Q: What does PET-OMAD-S (machine-learned potential) give for Au2CuInBi intermetallic (space group No. 156)?
A: The shear modulus (Hill average) is 9.99 GPa, the Young's modulus (Hill average) is 28.87 GPa, the elastic constant C11 is 114.3 GPa, the elastic constant C12 is 92.27 GPa, the elastic constant C13 is 72.00 GPa and the elastic constant C33 is 105.0 GPa.

Q: What does DFT-PBEsol give for In2AlAs3 (indium aluminum arsenide) (space group No. 119)?
A: The shear modulus (Hill average) is 29.97 GPa, the Young's modulus (Hill average) is 77.20 GPa, the elastic constant C11 is 107.9 GPa, the elastic constant C12 is 27.88 GPa and the elastic constant C13 is 47.33 GPa.

Task: estimate the WC result for CsCl-type CsBr (space group Pm-3m).
Answer: shear modulus (Hill average) 10.64 GPa, Young's modulus (Hill average) 26.47 GPa, elastic constant C11 34.31 GPa, elastic constant C12 8.63 GPa and elastic constant C44 9.39 GPa
In experiments on CsBr (Pm-3m), the shear modulus is 8.8 GPa (cubic, 293 K, polycrystal average from single-crystal data), the Young's modulus is 22 GPa, the C11 is 30.63 GPa (CsCl type, single crystal, 298 K, adiabatic), the C12 is 8.4 GPa (single crystal, 293 K, ultrasonic) and the C44 is 9.99 GPa (single crystal, 4.2 K).

Q: What does DFT-PBEsol give for half-Heusler TiNiSi?
A: The shear modulus (Hill average) is 100.6 GPa, the Young's modulus (Hill average) is 251.6 GPa, the elastic constant C11 is 286.5 GPa, the elastic constant C12 is 109.0 GPa and the elastic constant C44 is 109.4 GPa.

Q: What does SevenNet-0+D3(BJ) (machine-learned potential) give for GeSi6C7 (space group No. 160)?
A: The shear modulus (Hill average) is 120.7 GPa, the Young's modulus (Hill average) is 305.4 GPa, the elastic constant C11 is 393.0 GPa, the elastic constant C12 is 157.5 GPa, the elastic constant C13 is 103.6 GPa and the elastic constant C33 is 434.7 GPa.

Q: What does PET-OMat-S (machine-learned potential) give for Mn2RhGa intermetallic (space group No. 123)?
A: The shear modulus (Hill average) is 46.02 GPa, the Young's modulus (Hill average) is 124.3 GPa and the Poisson's ratio (Hill average) is 0.351.

Q: What does PET-MAD-S 1.6 (machine-learned potential) give for SnSiC2 (space group P63mc)?
A: The shear modulus (Hill average) is 120.9 GPa, the Young's modulus (Hill average) is 294.7 GPa, the elastic constant C11 is 341.5 GPa, the elastic constant C12 is 105.3 GPa, the elastic constant C13 is 64.11 GPa and the elastic constant C33 is 422.4 GPa.

Q: What does GFN1-xTB (tight binding) give for Al4P3N (space group No. 215)?
A: The shear modulus (Hill average) is 36.69 GPa, the Young's modulus (Hill average) is 94.36 GPa, the elastic constant C11 is 107.5 GPa, the elastic constant C12 is 56.44 GPa and the elastic constant C44 is 46.77 GPa.

Q: What does PET-OMat-S (machine-learned potential) give for MgFeF4 (magnesium iron fluoride) (space group No. 65)?
A: The shear modulus (Hill average) is 38.52 GPa and the Young's modulus (Hill average) is 101.4 GPa.

Task: estimate the PET-OMAD-S (machine-learned potential) result for ordered Ga2Se1.5Te1.5 (space group No. 5).
Answer: shear modulus (Hill average) 17.69 GPa, Young's modulus (Hill average) 43.03 GPa, Poisson's ratio (Hill average) 0.216, longitudinal speed of sound in a polycrystal 3.008 km/s, transverse speed of sound in a polycrystal 1.810 km/s and elastic Debye temperature 197.2 K

Task: estimate the MACE-MPA-0 (machine-learned potential) result for LaPbAlTiO6 (space group No. 129).
Answer: shear modulus (Hill average) 100.8 GPa, Young's modulus (Hill average) 255.7 GPa, highest zone-centre vibration of the computed cell 794.8 cm⁻¹, energy relative to the F-43m order 14.56 meV/atom, Poisson's ratio (Hill average) 0.268 and longitudinal speed of sound in a polycrystal 6.643 km/s

Q: What does PET-OMat-S (machine-learned potential) give for CdGa2S4 (cadmium gallium sulfide) (space group No. 227)?
A: The shear modulus (Hill average) is 25.73 GPa, the Young's modulus (Hill average) is 68.78 GPa, the elastic constant C11 is 81.73 GPa, the elastic constant C12 is 64.40 GPa, the elastic constant C44 is 51.20 GPa and the Poisson's ratio (Hill average) is 0.337.

Task: estimate the GFN1-xTB (tight binding) result for ordered MoS1.5Se0.5 (space group No. 156) (remark: doubtful: it relaxed to a cell whose proportions differ from the given one's by over 8%).
Answer: shear modulus (Hill average) 23.63 GPa, Young's modulus (Hill average) 61.31 GPa, elastic constant C11 142.0 GPa, elastic constant C12 38.88 GPa and elastic constant C13 10.58 GPa

Q: What does MACE-MPA-0 (machine-learned potential) give for Bi4PO4Cl (space group No. 12)?
A: The shear modulus (Hill average) is 22.37 GPa and the Young's modulus (Hill average) is 57.31 GPa.

Task: estimate the PET-OMAD-S (machine-learned potential) result for TiSiTaC3 (space group No. 20).
Answer: shear modulus (Hill average) 68.00 GPa, Young's modulus (Hill average) 182.6 GPa, highest zone-centre vibration of the computed cell 774.6 cm⁻¹, energy relative to the Imm2 order -0.617 meV/atom, Poisson's ratio (Hill average) 0.343 and longitudinal speed of sound in a polycrystal 6.594 km/s

Q: What does PET-MAD-S 1.6 (machine-learned potential) give for WC (tungsten monocarbide) (space group No. 186) (at the lattice parameters of WN)?
A: The shear modulus (Hill average) is 62.04 GPa, the Young's modulus (Hill average) is 175.1 GPa, the elastic constant C11 is 514.6 GPa, the elastic constant C12 is 203.3 GPa, the elastic constant C13 is 208.1 GPa and the elastic constant C33 is 734.5 GPa.
In experiments on WC (P-6m2), the shear modulus is 304 GPa (polycrystal, ultrasonic velocities to 14 GPa). In experiments on unstrained WC (P-6m2), the Young's modulus is 700 GPa (approximate).

Task: estimate the MACE-MPA-0 (machine-learned potential) result for TaW3C2N2 (space group No. 25).
Answer: shear modulus (Hill average) 132.6 GPa and Young's modulus (Hill average) 351.4 GPa

Task: estimate the MACE-MPA-0 (machine-learned potential) result for CuWO3 (copper tungsten oxide) (space group No. 221).
Answer: shear modulus (Hill average) 74.62 GPa, Young's modulus (Hill average) 199.1 GPa, elastic constant C11 362.8 GPa, elastic constant C12 118.7 GPa, elastic constant C44 53.07 GPa and Poisson's ratio (Hill average) 0.334

Task: estimate the PET-OMat-S (machine-learned potential) result for FeNi3S8 (iron nickel sulfide) (space group No. 148).
Answer: shear modulus (Hill average) 65.28 GPa, Young's modulus (Hill average) 163.6 GPa, elastic constant C11 199.3 GPa, elastic constant C12 68.85 GPa, elastic constant C13 64.01 GPa and elastic constant C33 202.2 GPa

Task: estimate the PET-OMat-S (machine-learned potential) result for Li3CaMnP3 (lithium calcium manganese phosphide) (space group No. 148).
Answer: shear modulus (Hill average) 26.83 GPa, Young's modulus (Hill average) 67.25 GPa, elastic constant C11 76.06 GPa, elastic constant C12 31.55 GPa, elastic constant C13 27.19 GPa and elastic constant C33 84.67 GPa

Q: What does PET-MAD-S 1.6+D3(BJ) (machine-learned potential) give for K2NaYF6 (space group Fm-3m)?
A: The shear modulus (Hill average) is 16.06 GPa, the Young's modulus (Hill average) is 42.87 GPa, the elastic constant C11 is 91.15 GPa, the elastic constant C12 is 19.40 GPa, the elastic constant C44 is 8.73 GPa and the Poisson's ratio (Hill average) is 0.335.

Task: estimate the PET-OMat-S+D3(BJ) (machine-learned potential) result for Bi2Te3 (space group R-3m).
Answer: shear modulus (Hill average) 17.74 GPa, Young's modulus (Hill average) 46.57 GPa, elastic constant C11 66.84 GPa, elastic constant C12 24.53 GPa, elastic constant C13 33.88 GPa and elastic constant C33 54.26 GPa
As measured, Bi2Te3 (R-3m) has a shear modulus of 18 GPa (polycrystal, 300 K, resonant ultrasound), a Young's modulus of 32.4 GPa (single crystal, bulk, nanoindentation), a C11 of 68.47 GPa (single crystal, 300 K), a C12 of 21.8 GPa (280 K, ultrasound), a C13 of 27.04 GPa (single crystal, 300 K, sound velocity) and a C33 of 47.68 GPa (single crystal, 300 K).

Q: What does PET-MAD-S 1.6 (machine-learned potential) give for ordered CdS0.8Te0.2 (space group No. 166)?
A: The shear modulus (Hill average) is 30.18 GPa, the Young's modulus (Hill average) is 79.69 GPa, the elastic constant C11 is 110.5 GPa, the elastic constant C12 is 56.57 GPa, the elastic constant C13 is 53.31 GPa and the elastic constant C33 is 118.2 GPa.

Task: estimate the DFT-PBE result for GaAlAsSb (space group P3m1).
Answer: shear modulus (Hill average) 33.09 GPa, Young's modulus (Hill average) 82.49 GPa, elastic constant C11 103.6 GPa, elastic constant C12 35.20 GPa and elastic constant C13 23.15 GPa